First-principles data

Task: estimate the r²SCAN+rVV10 result for a free-standing (100) film of 6 cation layers cut from polar orthorhombic (Pca21) Hf0.5Zr0.5O2 (polar axis c, Hf and Zr in alternate planes, 1×2 cell, bare, doped with 1 Si for Hf per 51 Å² cell, dopants in the outermost cation layer at the face with the lower vacuum level before doping) (remark: not checked against measurements; the doped film is only metastable).
Answer: solution energy with α-cristobalite consumed and monoclinic HfO2 released -0.189 eV per Si and change with doping in E_vac(high) − E_vac(low), with high and low denoting the faces as ranked before doping 0.06 eV

Q: What does r²SCAN+rVV10//rev-vdW-DF2 give for the reaction cyclo[C(CHC)CHCHCHCH]* → CHCHCHC(CH)CHC* on Rh(111) precovered with 3.0 I per nm² (1.01 nm² surface supercell) (remark: the same calculation in rev-vdW-DF2 missed its lab check on clean surfaces' barriers; the slab's lower magnetic state isn't used)?
A: The ETS − EIS, with the adsorbed reactant as initial state is 1.33 eV, the reverse activation barrier from the adsorbed product is 0.45 eV and the change in transition-state energy from the clean surface, with both energies relative to the gas is 0.61 eV.

Task: estimate the HSE06 hybrid DFT result for a pair made of N substituting for P and an interstitial H atom (N_{P}–H_{i}) in cubic gallium(III) phosphide (most stable geometry for each charge state) (remark: not checked against measurements).
Answer: change in defect formation energy at -1.5% volumetric strain under hydrostatic deformation, charge state -1, Fermi level at the VBM -163 meV, change in defect formation energy at +1.5% volumetric strain under hydrostatic deformation, charge state -1, Fermi level at the VBM 154 meV, strain-induced change in formation energy of the defect in charge state -1 with the Fermi level at the valence band maximum, most favourable orientation, (001) biaxial strain of -2% -350 meV, strain-induced change in formation energy of the defect in charge state -1 with the Fermi level at the valence band maximum, most favourable orientation, (001) biaxial strain of +2% 92 meV, formation energy at -1% strain under [110] uniaxial stress relative to the unstrained crystal, charge state -1, energetically most favourable orientation, Fermi level at the valence band maximum -134 meV and formation energy at +1% strain under [110] uniaxial stress relative to the unstrained crystal, charge state -1, energetically most favourable orientation, Fermi level at the valence band maximum 16 meV

Task: estimate the transition-state theory on ωB97M-V//r²SCAN+rVV10 result for the reaction O-H* + RuCpEt(CO)2 → O-Ru(C5H5)(CO)2* + C2H6 (RuCpEt(CO)2 = dicarbonyl(cyclopentadienyl)(ethyl)ruthenium) at a full inhibitor layer of (dimethylamino)trimethylsilane (bound by SiMe3(NMe2) + H* → SiC3H9* + C2H7N; 2.8 per nm²) on amorphous SiO2 with 4.1 OH per nm² (1.45 nm² cell, gas at 10 Pa) (remark: not checked against measurements; from a constrained structure, not a true saddle; one patch of a glass that a learned potential made; the final products' energy is unknown; the slab has a lower form; with estimated vibrations).
Answer: log₁₀ of the net reaction rate per surface site (s⁻¹) at 150 °C, side reactions ignored -35.9, log₁₀ of the net reaction rate per surface site (s⁻¹) at 250 °C, side reactions ignored -29.2 and log₁₀ of the net reaction rate per surface site (s⁻¹) at 350 °C, side reactions ignored -24.7

Task: estimate the HSE06 hybrid DFT result for Te substituting for O (Te_{O}) in baddeleyite (zirconium oxide) (O site surrounded by 3 Zr atoms averaging 2.09 Å away, m_tot(q = +8) = 0 μB, m_tot(q = +7) = 1 μB) (remark: it has rearranged away from the named sites; one charge is never the lowest (negative U); an unsure charge correction).
Answer: (8+/7+) charge transition level above the VBM 1.80 eV and (8+/7+) charge transition level below the CBM 3.48 eV

Task: estimate the r²SCAN ΔSCF result for an O atom (bonded to 2 Zr at 2.10 to 2.33 Å and 2 Hf at 2.15 to 2.20 Å; 4.1 Å into the orthorhombic Hf0.5Zr0.5O2 from the electrode's outer plane that the polarization points towards) in a stack of orthorhombic Hf0.5Zr0.5O2 sandwiched between W(001) electrodes with 6.0 additional O atoms/nm² (remark: atoms' shifts narrowly missed their lab check; one small model of the interface; the stack has a lower, rebuilt form; the shift's zero is unsure by a few tenths of an eV).
Answer: ΔEB(O 1s) relative to the average at 3–5.5 Å from the metal in orthorhombic Hf0.5Zr0.5O2 0.35 eV

Q: What does r2SCAN meta-GGA give for the Σ11 (441)/(-2-25)[1-10] asymmetric tilt grain boundary in CsCl-type IrAl?
A: The nearest-neighbor Al-Al distance (shortest) is 2.83 Å, the minimum Al-Ir distance is 2.34 Å and the nearest-neighbor Ir-Ir distance (shortest) is 2.56 Å.

Task: estimate the ωB97M-V//ωB97X-D3(BJ) result for Cl loss from IrCl2(OH)⁺ to give IrCl(OH)⁺ in the gas phase (remark: not checked against measurements; includes a large, rough spin-orbit shift; a ground state's spin is unsure; spin-contaminated).
Answer: ΔE_diss(0 K) 2.88 eV

Task: estimate the rev-vdW-DF2 on r²SCAN+rVV10 geometries result for one hafnium atom on a free-standing, defect-free graphene sheet (remark: the same calculation in r2SCAN+rVV10 missed its lab check).
Answer: maximum binding energy over all sites, relative to the free atom (positive = bound) 1.62 eV and saddle-point energy for permeation relative to the free atom 4.58 eV

Q: What does DD-PBE0 on HSE06 geometries give for an interstitial Zn atom (Zn_{i}) in silicon-I (charge +1, spin 1/2, about Td symmetry, nucleus: Si with 4 Si at 2.35 to 2.36 Å, 4.54 Å from the atom with the most spin, mean of 12 alike) (remark: probably depends on the cell's size)?
A: The Voronoi atomic spin population ρ is 0.010 electrons.

Task: estimate the optB88-vdW//rev-vdW-DF2 result for the Langmuir–Hinshelwood step ScI* + H* → Sc* + HI* on the Al/Sc-terminated (111) face of Al3Sc (remark: this method puts whole depositions too far uphill).
Answer: ΔrE for separately adsorbed species 2.73 eV

Task: estimate the r2SCAN meta-GGA result for LuPb3 in Pm-3m.
Answer: lattice parameter a 4.827 Å
Experiment gives it a = 4.786 Å (powder, diffraction).

Task: estimate the ωB97M-V//PBE0-D3(BJ) in PySCF result for the gas-phase reaction La(NMe2)3 + NH3 → La(NH2)(NMe2)2 + HNMe2 (remark: not checked against measurements).
Answer: ΔH_298K for the reaction -1.5 kJ/mol

Task: estimate the HSE06//r²SCAN+rVV10 result for the removal of one surface atom as GaCl3(g) on rearranged clean β-Ga2O3(010) + 5.1 adsorbed HCl per nm² (surface unit cell of 1.37 nm²) (remark: not checked against measurements; a rebuilt layer, which a real surface needn't reach; an upper bound).
Answer: ΔE_rem (minimum over sites found, any ligands supplied by the surface) 2.98 eV

Q: What does B2GP-PLYP-D3(BJ)//ωB97X-D3(BJ) give for gaseous Ta(NH2) (name: amidotantalum) (remark: not checked against measurements; spin-contaminated; a ground state's spin is unsure)?
A: The adiabatic ionization energy is 6.88 eV.

Q: What does r2SCAN meta-GGA give for Ru segregant at the Σ11 (332)[1-10] STGB in fcc Cu (Cu-site substitution at the site of greatest compression, GB area per solute 1.20 nm²) (remark: this method missed its lab check)?
A: The impurity segregation energy with respect to the substitutional position in bulk Cu (negative = attractive) is 0.03 eV.